Computed values

Within HSE12, SrAl$_{2}$S$_{4}$ (strontium thioaluminate) (space group I422, tetragonal) is found to have an atomic volume of 23.5 Å3/atom.
The (001) surface of PoSe$_{3}$ (space group Im$\bar{3}$m, cubic) (slab thickness = 8.8 Å) was studied in DFT-r2SCAN, where its surface energy per unit area equals 0.21 J m-2.
NbWV$_{2}$O$_{8}$ (space group Cm, monoclinic) was studied in DFT-PBEsol, where its D(E) averaged from about 0.4 eV below to about 0.4 eV above E$_{F}$ equals 0.456 states/eV per atom, its spin polarisation near the Fermi level equals 67.01 % and its largest local magnetic moment (spin contribution) equals 1.502 Bohr magnetons.
The (11$\bar{2}$0) surface of AgCuZn$_{2}$ (space group R$\bar{3}$m, rhombohedral) (slab thickness = 5.5 Å) was studied in MACE-MPA-0 (machine-learned potential), where its surface energy per unit area equals 0.86 J m-2.
Within r2SCAN+D3(BJ)-ATM, the (100) surface of ZrIr$_{2}$In (space group I4/mmm, tetragonal) (slab thickness = 4.3 Å) is found to have a work function of 4.07 eV.
ZrGeO$_{4}$ (zirconium germanate) (space group I4$_{1}$/amd, tetragonal) was studied in DFT-HSE06, where its lattice parameter a equals 6.701 Å, its c equals 6.257 Å, its crystal density equals 5.386 g/cm3, its average nearest-neighbor distance equals 1.804 Å and its minimum interatomic distance equals 1.740 Å. Experimentally, it has a = 6.694, c = 6.265 Å (powder, X-ray diffraction).
The (010) surface of Ca$_{2}$Pt$_{2}$In (space group C2/c, monoclinic) (slab thickness = 5.6 Å) was studied in DFT-r2SCAN, where its average nearest-neighbor distance equals 2.698 Å, its slab thickness between the outermost nuclei equals 4.449 Å and its minimum interatomic distance equals 2.589 Å.
A (10$\bar{1}$0)-oriented slab of YAgSn (about 8 Å thick, with gold in place of the outermost silver) was studied in DFT-HSE06, where its work function equals 4.68 eV.
An ultrathin sheet of ScSb$_{3}$Se$_{4}$Te$_{2}$ (space group Cm, monoclinic) (2-layer) was studied in DFT (LDA) (remark: doubtful), where its ionisation energy equals 5.87 eV.
Within DFT-r2SCAN, a neutral zinc vacancy defect (site 4 of 5) in ordered Cd$_{0.375}$Zn$_{0.625}$S$_{0.625}$Se$_{0.375}$ (space group Cm, monoclinic) (32-site supercell) is found to have a mean outward relaxation of the nearest neighbours around the defect of 0.019 Å and a maximum change in position of a host atom of 0.102 Å.
Within r2SCAN+SOC, the (100) surface of VNbO$_{4}$ (space group Cmm2, orthorhombic) (slab thickness = 6.6 Å) (remark: doubtful: it includes the strain energy of another functional's geometry) is found to have a surface energy per unit area of 0.74 J m-2.
A (110)-oriented slab of Ni$_{4}$Zn (film thickness ~12 Å, {210}-oriented with respect to the parent cubic axes) was studied in BEEF-vdW, where its D(E) averaged from about 0.2 eV below to about 0.2 eV above E$_{F}$ equals 1.339 states/eV per atom, its spin polarisation near the Fermi level equals -62.83 % and its largest local magnetic moment (spin contribution) equals 0.540 Bohr magnetons.
Within DFT-r2SCAN, the (010) surface of Zr$_{3}$Ti$_{2}$TaN$_{6}$ (space group C2/m, monoclinic) (slab thickness = 4.7 Å) is found to have an average nearest-neighbor distance of 2.120 Å, a slab thickness between the outermost nuclei of 3.022 Å and a minimum interatomic distance of 2.026 Å.
La$_{3}$Ti$_{2}$N$_{6}$ (space group I4/mmm, tetragonal) was studied in SevenNet-0 (machine-learned potential), where its bulk modulus B equals 148 GPa.
Within DFT-r2SCAN, an aluminum-on-gallium substitution (site 2 of 6) in Ga$_{3}$P$_{2}$As (space group P3m1, trigonal) (site fraction 1/24) is found to have a calculated largest energy gap near the Fermi level of 1.323 eV and a calculated E$_{LUMO}$ − E$_{HOMO}$ of 1.323 eV.
Ca$_{3}$Hg$_{2}$As$_{2}$P$_{2}$ (space group Cm, monoclinic) was studied in DFT-r2SCAN, where its crystal density equals 5.839 g/cm3, its average nearest-neighbor distance equals 2.695 Å, its lattice parameter a equals 15.62 Å, its cell length b equals 4.327 Å, its c equals 6.701 Å and its conventional-cell β equals 112.9 degrees.
Within DFT-HSE06, Bi substituting for Ni in Ni3Si (space group Pm-3m) (1 in 24) is found to have a substitution energy E$_{sub}$ of 3.67 eV.
A titanium-on-iron substitution in MgFe$_{2}$O$_{4}$ (magnesium ferrite) (space group P2/m, monoclinic) (site fraction 1/8) was studied in DFT-r2SCAN, where its total magnetic moment per cell equals 4 Bohr magnetons and its largest local magnetic moment (spin contribution) equals 3.747 Bohr magnetons.
The (10$\bar{1}$0) surface of Ca$_{3}$Au$_{2}$AgIn$_{3}$ (space group P$\bar{6}$2m, hexagonal) (slab thickness = 6.8 Å) was studied in PET-OMat-S (machine-learned potential), where its surface energy per unit area equals 0.74 J m-2.
Within MS-B86bl, a neutral Ag-on-Pd antisite in ScPdAg (space group Cmcm) (36-atom cell, from the pure elements) (remark: doubtful: it includes the strain energy of another functional's geometry) is found to have a formation energy E$_{f}$ of 1.16 eV.
Within DFT-PBEsol, Rh4As4Te3Se (space group R3) (remark: doubtful) is found to have a mean high-frequency relative permittivity of 24.43 and a long-wavelength index of refraction (isotropic average) of 4.942.
A zinc-on-indium substitution in MgZr$_{4}$InC$_{2}$ (space group P$\bar{6}$m2, hexagonal) (site fraction 1/4) was studied in DFT-r2SCAN, where its D(E) averaged from about 0.4 eV below to about 0.4 eV above E$_{F}$ equals 0.558 states/eV per atom.
Pt$_{4}$Si (space group P4/nmm, tetragonal) was studied in DFT-PBEsol (remark: without LO-TO splitting), where its highest optical phonon frequency at Γ equals 417 cm-1.
Within DFT-HSE06, an arsenic-on-silicon substitution in Mg$_{3}$Si$_{2}$ (space group P4/mbm, tetragonal) (site fraction 1/16) (remark: doubtful) is found to have a substitution energy E$_{sub}$ of -0.76 eV.